Simulation summary

* Ru (space group Fm-3m), (110) surface, 9.4 Å film: PBE WF 4.34 eV [observed: Ru (hcp, P63/mmc): work function = 4.52 eV (photoelectric)]
* BaPbS$_{2}$ (space group No. 166), (11-20) face, thickness t = 4.3 Å: PBE (remark: doubtful: it includes the strain energy of another functional's geometry) γ$_{surf}$ 0.35 J/m²
* Nb$_{2}$W$_{2}$S$_{5}$Se$_{3}$ (space group No. 156): PBE+D3(BJ) average DOS within approximately ±0.4 eV of the Fermi level 0.368 states/eV per atom
* ferroelectric LiNbO3 (space group R3c): HSE06@PBE calculated band gap 5.45 eV [observed: band gap = 4.09 eV (UV absorption edge)]
* SnSi$_{3}$Ge$_{4}$ (space group No. 160), neutral Ge-site vacancy (site 2 of 4), 32-atom host supercell: PBEsol (remark: doubtful) average DOS within approximately ±0.4 eV of the Fermi level 0.186 states/eV per atom
* Mg$_{4}$ZrGeO$_{8}$ (space group No. 82): r2SCAN formation energy from the elements -2.78 eV atom⁻¹
* β-MoSi2 (space group P6222), (0001) surface, 6.6 Å film: PBE WF 4.19 eV [observed: MoSi2 (I4/mmm): work function = 4.73 eV]
* ZrTi$_{3}$O$_{8}$ (space group No. 21): rigid-ion Morse (force field) bulk modulus K 190 GPa
* ε-gallium monotelluride: HSE06@PBE calculated minimum direct energy gap 1.048 eV [observed: GaTe (P63/mmc): smallest direct gap = 1.45 eV (film, optical transmission)]
* MoCSi (space group I4mm): r2SCAN average DOS within approximately ±0.4 eV of the Fermi level 0.558 states/eV per atom
* Sc$_{3}$InGa$_{2}$N$_{6}$ (space group No. 8), neutral antisite In on the Sc sublattice (site 2 of 3), 24-atom supercell, referenced to the pure elements: rev-vdW-DF2 (remark: doubtful: it includes the strain energy of another functional's geometry) ΔE$_{f}$ 4.90 eV
* disilicon dinitride oxide (space group No. 36): PBE density ρ 2.733 g/cm³, mean nearest-neighbour (NN) spacing 1.677 Å, a 8.966 Å, lattice parameter b 5.548 Å, lattice parameter c 4.896 Å, average distance between Si and its 4 nearest neighbours 1.713 Å [observed: density = 2.84 g/cm³ (sinoite, calculated from X-ray cell), a = 8.843, b = 5.473, c = 4.835 Å (diffraction, on the paper's own axes)]
* La$_{2}$Ni$_{2}$In (space group No. 127), (101) face, thickness t = 5.2 Å: r2SCAN (remark: doubtful: it includes the strain energy of another functional's geometry) γ$_{surf}$ 0.98 J/m²
* Ag2CuAl (space group Cm), (010) surface, 7.4 Å film: r2SCAN WF 4.30 eV
* spinel zinc rhodate: PBEsol Δn (n$_{e}$ − n$_{o}$) 0.000
* L10 NiZn: WC average DOS within approximately ±0.2 eV of the Fermi level 0.301 states/eV per atom, average Fermi velocity 7.075 10⁵ m/s